Computed values

LiF (Fm$\bar{3}$m, #225), +0.5% uniaxial strain along [001] | PBEsol | E$_{strained}$ − E$_{unstrained}$ 0.058 meV atom⁻¹
ScAlN2 (P-4m2) | PBEsol on HSE06 bands+SOC (remark: doubtful) | μ$_p$ normal to the strained plane at room temperature 94.00 cm²/Vs
beta-cristobalite SiO2 (I-42d) | Vashishta (force field) | atomic volume 14.5 Å^3/atom; vs experiment: SiO2 (P3221): volume = 12.56 Å³/atom (diffraction)
TaW$_2$N$_3$ (P$\bar{6}$2m, #189) | r²SCAN | lowest Γ-point phonon frequency excluding acoustic modes (imaginary reported as negative) 118.2 cm-1 | basal-plane resistivity due to electron-phonon scattering at room temperature 25.52 μΩ·cm | phonon resistivity ρ$_{ph}$ parallel to c at room temperature 25.19 μΩ·cm | λ$_{ep}$ 0.973 | electron MFP at room temperature 3.293 nm
VGeSi (P4/nmm, #129) | PBE (remark: doubtful: it includes the strain energy of another functional's geometry) | ΔE$_f$ -0.25 eV per atom
NbHfCN (P4/mmm, #123) | r²SCAN | lowest Γ-point phonon frequency excluding acoustic modes (imaginary reported as negative) 171.6 cm-1
wurtzite ZnO | GW (G₀W₀@PBE) | calculated bandgap energy 1.86 eV; vs experiment: band gap = 3.2 eV (bulk)
Ti$_3$Ni$_2$ (P$\bar{3}$m1, #164) | PBE | D(E) averaged from about 0.2 eV below to about 0.2 eV above E$_F$ 1.235 states/eV per atom | spin polarization ratio near the Fermi energy 21.82 % | max. atomic spin moment m$_s$ 0.693 μB
δ-Pd$_2$Al$_3$ | PBEsol | basal-plane resistivity due to electron-phonon scattering at room temperature 5.855 μΩ·cm | phonon resistivity ρ$_{ph}$ parallel to c at room temperature 7.851 μΩ·cm | λ$_{ep}$ 0.195 | electron MFP at room temperature 24.23 nm
MgAl (Fd-3m) | PET-OMat-S (machine-learned potential) | lowest Γ-point phonon frequency excluding acoustic modes (imaginary reported as negative) 157.6 cm-1
BeTe (F-43m) | GW (G₀W₀@PBEsol) | calculated bandgap energy 2.69 eV; vs experiment: band gap = 2.8 eV (zinc blende, 300 K, indirect, optical reflection)
rock-salt KH | PBE | longitudinal wave velocity of the polycrystalline aggregate 4.403 km/s | S-wave velocity of the polycrystalline material 2.711 km/s | Debye temperature from elastic wave velocities 312.9 K
rock-salt SrSe (Fm-3m) | GW (G₀W₀@PBE) | calculated smallest direct gap 4.104 eV; vs experiment: smallest direct gap = 4.47 eV (single crystal, optical spectra)
2H-SiC (P63mc), +2.4% uniaxial strain along [0001] | PET-MAD-S 1.6 (machine-learned potential) | E$_{strained}$ − E$_{unstrained}$ 8.858 meV atom⁻¹ | stress along the uniaxial loading direction (positive for tension) 11.36 GPa
LiIn$_2$Ge (Fm$\bar{3}$m, #225) | PET-MAD-S 1.6 (machine-learned potential) (remark: without LO-TO splitting) | highest Γ-point phonon frequency 212 cm-1
B1 CdO | PBEsol (remark: without LO-TO splitting) | highest Γ-point phonon frequency 253 cm-1; vs experiment: highest zone-centre phonon = 262 cm⁻¹ (rocksalt, infrared measurements)